r²SCANh gives Cd2 Hg1 Te4 Zn1 (space group R3m) a calculated smallest direct gap of 1.113 eV.
PBEsol predicts that Pb1 Rb2 S3 Se1 Th1 (space group Pm) has a softest optical mode frequency at q = 0 (negative if unstable) of 43.15 cm-1, a mean high-frequency relative permittivity of 5.744 and a long-wavelength index of refraction (isotropic average) of 2.397.
HSE06 gives B1 Mg3 N3 (space group P63/mmc) (external pressure of 8 GPa) a calculated smallest direct gap of 2.691 eV.
r2SCAN predicts that Sn2Si (space group P3m1) has a ρ_calc of 4.933 g/cm³, a ⟨d_NN⟩ of 2.638 Å, a cell length a of 4.378 Å, a cell length c of 10.77 Å and a mean bond length between the Sn site and its 4 nearest neighbours of 2.708 Å.
optB88-vdW gives Se6 Ti2 Zr1 (space group R-3) (under biaxial strain of +4.5% in the (0001) plane) a volume of 25.2 Å3/atom.
PBEsol gives F2 Se1 Sr2 (space group I4/mmm) a directionally averaged hole effective mass (harmonic mean) of 0.829 m_0, a modulus of rigidity (Hill average) of 24.79 GPa, a Young's modulus (Voigt–Reuss–Hill average) of 64.66 GPa, an elastic stiffness constant C11 of 115.5 GPa and an elastic stiffness constant C12 of 20.30 GPa.
r2SCAN predicts that S1 Sn5 Te4 (space group R-3m) (lattice parameters set to Pb5STe4 values) has a calculated energy gap of 0.21 eV.
PET-OMAD-S (machine-learned potential) gives As2 Cd2 K1 Na1 (space group P4mm) an enthalpy of formation of -0.37 eV per atom.
HSE06 predicts that Mg2 Se1 Te1 (space group P3m1) has a softest optical mode frequency at q = 0 (negative if unstable) of 50.67 cm-1.
HSE06 gives zircon-type HfSiO4 (uniaxial [001] strain of +1%) (remark: without LO-TO splitting) an ω_max(Γ) of 1020 cm-1. When unstrained HfSiO4 (I41/amd) is measured, the highest zone-centre phonon is 1022 cm⁻¹ (powder, Raman spectroscopy).
SOGGA11 predicts that MgBeSn2As4 (space group I-4) (remark: without LO-TO splitting) has an ω_max(Γ) of 512 cm-1.
PBEsol predicts that Co3Pt3Ni2 (space group Fmmm) (remark: doubtful: the cell and its end members may not have kept one structure) has an alloy formation enthalpy from the Pm-3m parent compounds Co3Ni and Pt3Ni of -21.54 meV atom⁻¹.
DD-r²SCANH predicts that GaAl2N3 (space group P3m1) (+1% biaxial strain in the (0001) plane) has a calculated energy gap of 4.93 eV. Experiment gives GaAl2N3 (alloy, P63mc) a band gap of 4.87 eV (film, optical transmittance and reflectance).
r2SCAN predicts that Cd2 Mg2 S1 Te3 (space group Pm) has a volume of 34.2 Å3/atom.
PET-MAD-S 1.6 (machine-learned potential) gives Ge1 Si2 W3 (space group P4/mmm) (remark: without LO-TO splitting) an ω_max(Γ) of 299 cm-1.
HSE06+BSE predicts that Al1 N1 (space group R3m) has a refractive index n at 589 nm with electron-hole interaction of 2.170. Experiment gives Al1 N1 (P63mc) a refractive index of 2.1.
r2SCAN predicts that Fe1 Mg3 O4 (space group Pm-3m) (remark: not the ground state) has a cell length a of 4.232 Å, a ρ_calc of 4.223 g/cm³ and a ⟨d_NN⟩ of 2.116 Å.
BEEF-vdW gives HfNb3Mo2N6 (space group P3m1) an enthalpy of formation of -0.80 eV per atom.
mBEEF gives hcp Co (uniaxial [1-100] strain of +2%) a volume of 10.5 Å3/atom. When unstrained Co (P63/mmc) is measured, the volume is 11.08 Å³/atom (diffraction).
r2SCAN gives Ag4 Ca1 Li2 Sr5 (space group C2/m) an enthalpy of formation of -0.15 eV per atom.
MS0 gives TiS2 (space group R3m) (on the lattice of TiSe2) a calculated energy gap of 0.42 eV. In experiments on unstrained TiS2 (C6, P-3m1), the optical gap is 0.7 eV (298 K, Ti1+xS2, x near 0).
rev-vdW-DF2 predicts that Ag1 Ca4 Pd4 Zn1 (space group C2/m) (remark: doubtful: it includes the strain energy of another functional's geometry) has an enthalpy of formation of -0.66 eV per atom.
rMS-RPBEl gives Mg2CdZnO4 (space group P-4m2) an enthalpy of formation of -1.76 eV per atom.
PBEsol predicts that Ag1 Cu1 Rb2 Se4 Zn2 (space group C2/m) (uniaxial [100] strain of -1.6%) has a calculated smallest direct gap of 1.651 eV.